First-principles data

formula	symmetry	case	theory	remark	volume [Å^3/atom]	observed
Y2S2Te	I4/mmm, tetragonal	-	PET-OMAD-S (machine-learned potential)	-	26	-
Ga5AlAs4Sb2	P3m1	-2.4% biaxial strain in the (0001) plane	PET-OMat-S (machine-learned potential)	-	25	-
Sc3GaN2	P63/mmc, hexagonal	-	PET-OMat-S (machine-learned potential)	-	15	-
FeMnO3	P21/m, monoclinic	-	r2SCAN	-	10	-
Mn3FeAl4	P4/mmm, tetragonal	-1.5% [001] uniaxial strain	PBEsol	-	12	-
Be2Mg3SSe4	I-4m2, tetragonal	-	r2SCAN	-	22	-
Pb6SSeTe4	Cm	-1% biaxial strain in the (100) plane	MACE-MPA-0 (machine-learned potential)	-	33	-
HfNbAg	I4mm, tetragonal	-	MACE-MPA-0 (machine-learned potential)	-	19	-
BaRh2Sn	Pmmn, orthorhombic	-	MACE-MPA-0 (machine-learned potential)	-	26	-
CoPtNi2	P4/mmm, tetragonal	-	PET-OMat-S (machine-learned potential)	-	12	-
Zr4Ru8SnGe3	Pm-3m	-	r2SCAN-L	-	16	-
C16H30Si2	P-1, triclinic	under 1.5 GPa pressure	r2SCAN+D3(BJ)	-	8	C16H30Si2 (P-1) at ambient pressure: volume 9.78 Å³/atom (178 K, diffraction)
C4H6Cl10Ge4	P-1, triclinic	+1% [010] uniaxial strain	r2SCAN+D3(BJ)-ATM	-	20	-
Sc4CoCu2Ga	R-3m, rhombohedral	-2.4% (10-10) biaxial strain	r2SCAN	-	16	-
BaGa2P2O7	R32, rhombohedral	-	SevenNet-l3i5 (machine-learned potential)	doubtful: the cell's symmetry or starting geometry may have kept it from a lower structure	18	-
In4Al2N3Sb3	P3m1, trigonal	-	rev-vdW-DF2	-	21	-
WC	P213	-	rSCAN	-	10	WC (P-6m2): volume 10.32 Å³/atom (diffraction)
Ti5WRu4	P4/mmm	at 4 GPa	r2SCAN	-	15	-
C10H18Br2N4S2Sn	P-1	at 1.5 GPa	PET-OMAD-S+D3(BJ) (machine-learned potential)	-	10	C10H18Br2N4S2Sn (P-1) at ambient pressure: volume 11.75 Å³/atom (293 K, diffraction)
InAl4As4Sb	I-4m2, tetragonal	under 8 GPa pressure	PBEsol	-	23	-
TiMn2S6	C2/m, monoclinic	-	rev-vdW-DF2	-	18	-
β-molybdenum digermanide	I4/mmm, tetragonal	+1.5% [100] uniaxial strain	PBEsol	-	15	unstrained MoGe2 (Pnma): volume 15.65 Å³/atom (diffraction)
Hf4Ru5Li	P4/mmm	-	MACE-MPA-0 (machine-learned potential)	-	16	-
Ba2CaAs2	Ibam, orthorhombic	-	PBEsol	-	35	-